1. Rh<sub>4</sub>Sn<sub>5</sub> [Fmmm], V<sub>Rh</sub> (q = 0) defect (site 3 of 3), Rh-rich case, periodic cell with 36 atoms: HSE06 (remark: doubtful: it includes the strain energy of another functional's geometry) formation energy E<sub>f</sub> 1.76 eV
2. G-phase Al<sub>16</sub>Ni<sub>7</sub>Ti<sub>6</sub>, Fe<sub>Ni</sub> defect (site 1 of 2), on 1 of 7 sublattice sites: PBEsol mean density of states in a window of roughly ±0.4 eV centred on E<sub>F</sub> 0.472 states/eV per atom
3. α-N<sub>3</sub>Rb: PET-OMat-S (machine-learned potential) bulk elastic modulus 18 GPa; vs experiment: bulk modulus 18.4 GPa (295 K, in-situ high-pressure X-ray diffraction)
4. Ag<sub>3</sub>F<sub>4</sub>LiPb<sub>4</sub>Te<sub>4</sub> [I-42m]: PET-MAD-S 1.6 (machine-learned potential) Hill-averaged shear modulus G<sub>H</sub> 15.08 GPa, E<sub>VRH</sub> 41.05 GPa, highest zone-center phonon frequency of the computed cell 278.6 cm-1, AgPbTeF–LiPbTeF mixing energy (P4/nmm endmembers as reference) 0.881 meV atom⁻¹, Poisson's ratio (Voigt–Reuss–Hill average) 0.361, longitudinal sound speed in the polycrystalline material 2.942 km/s
5. BrMnS<sub>2</sub>Sb [C2/m], Cr<sub>Mn</sub> defect (next to 4 Br and 2 S), 16.7% Cr-doped: revTPSS calculated widest DOS gap near the Fermi level E<sub>F</sub> 0.574 eV, calculated occupied-unoccupied gap 0.000 eV
6. O<sub>2</sub>W [Fm-3m], In<sub>W</sub> defect, on 1 of 8 sublattice sites: r2SCAN+SOC substitution energy -2.04 eV
7. (1 0 0) AlCo<sub>2</sub>Zr<sub>2</sub> surface [P4/mbm], d<sub>slab</sub> = 3.4 Å: r²SCAN ⟨d<sub>NN</sub>⟩ 2.352 Å, distance between the top and bottom atomic planes of the slab 2.397 Å, shortest interatomic distance 2.342 Å
8. Ti4Co [I4/m], (100) surface, 7.0 Å film: LDA mean density of states in a window of roughly ±0.2 eV centred on E<sub>F</sub> 1.281 states/eV per atom
9. (1 1 0) AgMg<sub>2</sub>Ni surface [Fm-3m], d<sub>slab</sub> = 8.9 Å: HSE06 calculated band gap 0.00 eV
10. inverse spinel Mn<sub>2</sub>NiO<sub>4</sub> [Imma], V<sub>O</sub> (q = 0) defect (next to 2 Mn and 2 Ni), 28-atom supercell: HSE06 calculated widest DOS gap near the Fermi level E<sub>F</sub> 1.163 eV, calculated occupied-unoccupied gap 1.163 eV, total spin moment per cell 0.000 Bohr magnetons, highest spin magnetic moment among all atomic sites 4.579 Bohr magnetons
11. K2HfTaO6 [Fm-3m], Rb substituting for K, 1 in 8: optB88-vdW (remark: doubtful: it includes the strain energy of another functional's geometry) substitution energy 0.29 eV
12. SrPdZnGa2 [I-4m2], neutral Zn-on-Pd antisite, 25-atom cell: r2SCAN+D3(BJ) mean density of states in a window of roughly ±0.4 eV centred on E<sub>F</sub> 0.427 states/eV per atom
13. Cu4MoWSe8 [I-4m2]: r2SCAN+rVV10 (remark: doubtful) harmonic mean of the directional hole effective masses 0.707 m0
14. HfS<sub>2</sub>Te<sub>2</sub>Zr, Sb<sub>Te</sub> defect in a sheet, 12.5% Sb-doped: PBEsol electron work function 5.16 eV
15. BaBr<sub>5</sub>PSr<sub>3</sub> [Imm2]: r²SCAN formation enthalpy -2.29 eV/atom
16. (0 1 0) CrFe<sub>2</sub>Rh<sub>3</sub> surface [Cmmm], d<sub>slab</sub> = 11.2 Å: r²SCAN (remark: doubtful) mean density of states in a window of roughly ±0.2 eV centred on E<sub>F</sub> 0.837 states/eV per atom, electron spin polarization in an energy window around E<sub>F</sub> -16.12 %, highest spin magnetic moment among all atomic sites 3.322 Bohr magnetons
17. Fr2AgBiI6 [#225], Ge-on-Bi substitution (Ge_{Bi}), 1 in 4: MS-B86bl (remark: doubtful: it includes the strain energy of another functional's geometry) substitution energy 1.07 eV
18. NbS [P-6m2]: PBEsol mean density of states in a window of roughly ±0.4 eV centred on E<sub>F</sub> 0.582 states/eV per atom
19. tetragonal Sr4SbAsBr2 [I-4m2]: SevenNet-0 (machine-learned potential) Hill-averaged shear modulus G<sub>H</sub> 13.82 GPa, E<sub>VRH</sub> 37.21 GPa, highest zone-center phonon frequency of the computed cell 164.2 cm-1, Sr<sub>2</sub>SbBr–Sr<sub>2</sub>AsBr mixing energy (I41/amd endmembers as reference) 8.952 meV atom⁻¹, Poisson's ratio (Voigt–Reuss–Hill average) 0.346, longitudinal sound speed in the polycrystalline material 3.737 km/s
20. Al<sub>3</sub>Co<sub>2</sub>Ir<sub>4</sub>Ni<sub>2</sub>Sc<sub>5</sub> [Pm]: SevenNet-0 (machine-learned potential) bulk elastic modulus 163 GPa
21. V2MnBr6 [C2/m], sheet, 1 layer: HSE06 (remark: not the ground state) calculated band gap 3.51 eV
22. (0 0 1) Cr<sub>2</sub>Pt<sub>4</sub>Rh<sub>3</sub> surface [C2/m], d<sub>slab</sub> = 22.9 Å: r²SCAN (remark: not the ground state; doubtful) ⟨d<sub>NN</sub>⟩ 2.670 Å, distance between the top and bottom atomic planes of the slab 22.13 Å, shortest interatomic distance 2.605 Å
23. AlBN2 [P3m1]: HSE06 calculated band gap 5.55 eV
24. Bi<sub>4</sub>CdMg<sub>3</sub>Na<sub>2</sub>Rb<sub>2</sub> [Fmm2]: r²SCAN formation enthalpy -0.51 eV/atom